Simulation summary

Ce₃NpO₈ in R3̄m, rhombohedral by r²SCAN (remark: the magnetic order is undecided) -> maximum atomic magnetic moment μ_max 2.59 Bohr magnetons, Js 0.22 T, energy change from FM to the most stable non-FM ordering 0.0 meV per magnetic atom
Ca₂Ir₃Al₉ in Cmcm, orthorhombic by r²SCAN -> cell volume per atom 16.9 Å³/atom; vs lab value: volume 16.87 Å³/atom (293 K, diffraction)
ZnHfO₃ in R3̄c, rhombohedral by r²SCAN -> ρ 8.21 g/cc, energy above the convex hull of competing phases 79 meV per atom, energy of cohesion 6.13 eV per atom
(111̄) Na₃BN₂ surface in P2₁/c, monoclinic by r²SCAN+rVV10 -> surface energy γ 0.66 J/m^2
Y₂Ni₁₂P₇ in P6̄, hexagonal by r²SCAN -> cell volume per atom 12.2 Å³/atom
(111) RuGa₃ surface in P4₂/mnm, tetragonal by r²SCAN -> *H₂O adsorption energy ΔE from r2SCAN -0.58 eV, *NH₃ adsorption energy ΔE from r2SCAN -1.00 eV, ΔEad(H₂O) − ΔEad(NH₃) from DFT with r²SCAN 0.422 eV
La₂TaN₃ in C2/c, monoclinic by r²SCAN -> formation enthalpy -1.51 eV per atom
(010) Sr₈Cu₃In₄N₅ surface in Immm, orthorhombic by r²SCAN -> surface energy γ 0.66 J/m^2
Ca₂CdTeO₆ in P2₁/c, monoclinic by r²SCAN+rVV10 -> cell volume per atom 12.7 Å³/atom
TlBiTe2 in R-3m by r²SCAN+rVV10 -> formation enthalpy -0.34 eV per atom
Ti(CO₃)₂ in P2₁/c, monoclinic by DD-RSH-CAM -> calculated Eg^dir − Eg (DD-RSH-CAM) 0.15 eV
Co₉Ge₄B₂ in I4̄2m, tetragonal by r²SCAN -> ρ 8.73 g/cc, energy above the convex hull of competing phases 25 meV per atom, energy of cohesion 4.80 eV per atom, DOS at the Fermi level 0.40 per eV per atom
Zn3WN4 in Pmn21, temperature: 300, doping: 20 by r²SCAN -> n-type Fermi surface complexity factor Nv*K* at 10²⁰ cm⁻³ and 300 K 2.9, thermoelectric power factor (PF) anisotropy ratio, best/worst axis, with electron doping optimized for the best axis (T = 300 K) 2.8, complexity factor (p-type, 10²⁰ carriers/cm³, 300 K) 0.9, p-type power factor anisotropy at 300 K (best-axis peak over worst-axis value at the same doping) 2.5
Hf₆N₅ in C2/m, monoclinic, Sc at infinite dilution by r²SCAN -> Sc solution enthalpy -1.17 eV, E_sol(Sc) at the solubility limit -0.03 eV, ΔV per Sc atom -0.4 Å3
Mg16Ga8SbP7N32 in Cm, (010) surface by r²SCAN -> surface energy γ 1.94 J/m^2
(331) Zr₄Ni₂N surface in Fd3̄m, cubic, spin polarisation off by r²SCAN -> surface energy γ 2.14 J/m^2